{"compound": "dolomite C₂CaMgO₆", "method": "PET-OMAD-S (machine-learned potential)", "volume [Å³ per atom]": 10.6, "experiment": "volume 10.67 Å³/atom (diffraction)"}
{"compound": "WMoSi4", "space_group": "P4/nmm", "method": "DFT (r2SCAN)", "volume [Å³ per atom]": 13.4}
{"compound": "Al6P2AsSb3", "space_group": "P3m1", "system": "-1.5% biaxial strain in the (11-20) plane", "method": "HISS", "volume [Å³ per atom]": 24.4}
{"compound": "Ta2GeC", "space_group": "P63/mmc", "method": "DFT (r2SCAN)", "volume [Å³ per atom]": 14.1}
{"compound": "TlSeO3F", "space_group": "P21/m", "method": "SevenNet-l3i5+D3(BJ) (machine-learned potential)", "volume [Å³ per atom]": 16.6}
{"compound": "Sb₂W", "space_group": "I4/mcm", "method": "hybrid DFT (HSE06)", "volume [Å³ per atom]": 20.5}
{"compound": "Cd₂HgSSe₂", "space_group": "Cm", "method": "r²SCANh+SOC", "volume [Å³ per atom]": 27.6}
{"compound": "CdCu₂HfSe₂Te₂", "space_group": "Fmm2", "method": "DFT (PBEsol)", "volume [Å³ per atom]": 26.2}
{"compound": "Na2LaYSe4", "space_group": "P2/m", "method": "DFT (r2SCAN)", "volume [Å³ per atom]": 27.1}
{"compound": "Ca₃GaN₃", "space_group": "P4/mmm", "method": "hybrid DFT (HSE06)", "volume [Å³ per atom]": 16.4}
{"compound": "HfIn₆Sc₄Ti", "space_group": "I4/mmm", "system": "+2.25% isotropic strain within the (001) plane", "method": "PET-OMat-S (machine-learned potential)", "volume [Å³ per atom]": 22.2}
{"compound": "Li3Hg2In3Te8", "space_group": "P-4", "method": "hybrid DFT (HSE06)", "volume [Å³ per atom]": 33.7}